At the HSE06 hybrid DFT level, MgBr<sub>2</sub> (magnesium bromide) (P4<sub>2</sub>/mnm) shows a volume of 27.1 Å^3/atom.
In the lab, BaSm2PdO5 (P4/mbm) shows a volume of 14.52 Å³/atom (diffraction). At the r2SCAN meta-GGA level, BaSm<sub>2</sub>PdO<sub>5</sub> (Pnma) shows a volume of 15.1 Å^3/atom.
At the r2SCAN meta-GGA level, Sc<sub>3</sub>Ta<sub>5</sub>B<sub>18</sub> (R32) shows a volume of 9.5 Å^3/atom.
At the r2SCAN meta-GGA level, Hg<sub>3</sub>V<sub>2</sub>O<sub>6</sub> (P2<sub>1</sub>/c) shows a volume of 15.7 Å^3/atom.